First-principles data

When Sn (P63/mmc) is calculated with SevenNet-0 (machine-learned potential), the average volume per atom is 36.7 A^3/atom. Experiment gives Sn (I41/amd) a volume of 27.06 Å³/atom (298 K, diffraction).
We ran PBE0 on spinel Hf$_{3}$N$_{4}$ and found that its calculated minimum direct band gap is 2.790 eV. When Hf3N4 (cubic (c-Hf3N4), I-43d) is measured, the band gap is 1.8 eV.